Simulation summary

At the SevenNet-l3i5+D3(BJ) (machine-learned potential) level, Cd$_2$MnS$_3$ (P3m1) (remark: not the ground state) shows an E$_{form}$ of -0.67 eV/atom. At the r²SCAN level, CHfNNb (R3m) (remark: doubtful: it includes the strain energy of another functional's geometry) shows an E$_{form}$ of -1.27 eV/atom. According to r²SCAN, Ag$_3$In$_4$Sb (Pm) has an E$_{form}$ of 0.02 eV/atom. According to revPBE+D3(BJ), SSeSn (Imma) (remark: doubtful: it includes the strain energy of another functional's geometry) has an E$_{form}$ of -0.51 eV/atom. At the GGA-PBEsol level, Ca2ZrTiO6 (I4/m) (remark: doubtful: it includes the strain energy of another functional's geometry) shows an E$_{form}$ of -3.26 eV/atom. According to GGA-PBE, L11 CuPt has an E$_{form}$ of -0.16 eV/atom. At the MACE-MPA-0 (machine-learned potential) level, AlInOS$_2$ (C2) shows an E$_{form}$ of -1.17 eV/atom. According to GGA-PBEsol, ReSnS2Te2 (Imm2, orthorhombic) has an E$_{form}$ of -0.25 eV/atom. At the DFT-LDA level, RuCoNiCu (I-4m2) (remark: doubtful: it includes the strain energy of another functional's geometry) shows an E$_{form}$ of 0.20 eV/atom. At the GGA-PBE level, CuLi$_3$ (Pm-3m) shows an E$_{form}$ of 0.01 eV/atom. According to PET-OMAD-S (machine-learned potential), Br$_3$Cl$_3$Cs$_2$Te (Fmm2) has an E$_{form}$ of -1.30 eV/atom. At the GGA-PBEsol level, M'-yttrium tantalate (P2/c) shows an E$_{form}$ of -3.37 eV/atom. In experiments on it, the formation enthalpy is -2067 kJ/mol (M' monoclinic, powder, 298 K, oxide melt solution calorimetry with literature oxide enthalpies). At the r²SCAN level, rock-salt InN (Fm-3m) shows an E$_{form}$ of 0.07 eV/atom. Experiment gives InN (P63mc) a formation enthalpy of -4.1 kcal/mol, or -0.0889 eV/atom (298.15 K). At the PET-OMAD-S+D3(BJ) (machine-learned potential) level, ScGaN2 (Pmn21) shows an E$_{form}$ of -1.23 eV/atom. At the GGA-PBE level, Al$_3$Ni$_2$ (R-3m) (remark: doubtful: it includes the strain energy of another functional's geometry) shows an E$_{form}$ of -0.34 eV/atom. As measured, Al3Ni2 (hexagonal, P-3m1) has a formation enthalpy of -282.4 kJ/mol, or -0.5854 eV/atom (298 K). According to MACE-MPA-0 (machine-learned potential), GeOs$_3$RuSn$_3$ (P1) has an E$_{form}$ of 0.19 eV/atom. According to WC, AlTiW (Fmm2) (remark: doubtful: it includes the strain energy of another functional's geometry) has an E$_{form}$ of -0.16 eV/atom. At the MACE-MPA-0 (machine-learned potential) level, HgN$_2$Sn (R3m) shows an E$_{form}$ of 0.69 eV/atom. According to SevenNet-0 (machine-learned potential), HgS$_5$Zn$_4$ (R3m) has an E$_{form}$ of -0.65 eV/atom. According to PBE+D3(BJ), an isolated sheet of MoSe$_4$W (Pmma) (1 monolayer) has an E$_{form}$ of -0.51 eV/atom. According to SevenNet-0 (machine-learned potential), O$_4$SnTi (I-4m2) has an E$_{form}$ of -2.31 eV/atom. At the GGA-PBEsol level, Gd2Bi4O8ICl (I4/mmm) shows an E$_{form}$ of -2.06 eV/atom. According to GGA-PBE, MoO$_6$W (Pmn2$_1$) (remark: doubtful: it includes the strain energy of another functional's geometry) has an E$_{form}$ of -2.01 eV/atom. According to SevenNet-0 (machine-learned potential), Na$_2$O$_6$SbTa (P2$_1$/c) has an E$_{form}$ of -2.15 eV/atom.